Calculated properties

Crystal & Space group & System & Functional & Remark & Result & expt. \\
\hline
Sn$_{2}$Si$_{4}$C$_{5}$Ge & P3m1, no. 156 & - & r2SCAN+rVV10 & - & atomic volume 13.8 Å³ per atom & - \\
ScCu2InO4 & P-3m1 & - & PBEsol & - & calculated E$_{g}$ (direct) 1.156 eV & - \\
Ag$_{6}$SbAsO$_{8}$ & P23, no. 195 & - & r2SCAN & - & electronic DOS in a window of about ±0.4 eV centered on the Fermi energy 0.331 states/eV per atom & - \\
hafnium tungsten titanium silicide HfWTi$_{2}$Si$_{4}$ & Pm, no. 6 & uniaxial strain ∥ [010]: +2% & PBEsol & - & atomic volume 15.0 Å³ per atom & - \\
Sn2GeTe3 & P-3m1 & - & PBEsol & - & atomic volume 29.3 Å³ per atom & - \\
MgGeN$_{2}$ & P3m1, no. 156 & [0001] axis strained by +3%, remaining dimensions unchanged & GW (G0W0@PBE) & - & calculated electronic band gap 1.19 eV & MgGeN2 (Pna21): band gap = 4.28 eV (film, optical transmittance) \\
CrAsS$_{4}$ & - & nanosheet & LDA+U & not the ground state & maximum site-projected spin moment 3.091 Bohr magnetons & - \\
Ga2AlN3 & P3m1 & +3% uniaxial strain along [11-20] & PW91 & - & atomic volume 11.6 Å³ per atom & - \\
zirconium lead silicide Zr$_{2}$PbSi$_{3}$ & C2/m, no. 12 & - & rSCAN & doubtful: it includes the strain energy of another functional's geometry & heat of formation -0.47 eV atom⁻¹ & - \\
GaAl$_{2}$BN$_{4}$ & P3m1, no. 156 & at 6 GPa & PBEsol & - & change in cell volume -2.582 % & - \\
WMoSe4 & P-3m1 & - & PBE+D3(BJ) & - & heat of formation -0.62 eV atom⁻¹ & - \\
indium aluminum oxide InAlO$_{3}$ & R3c, no. 161 & +4.5% biaxial strain parallel to (0001), zero out-of-plane strain & PBE0@PBE & - & calculated E$_{g}$ (direct) 3.888 eV & - \\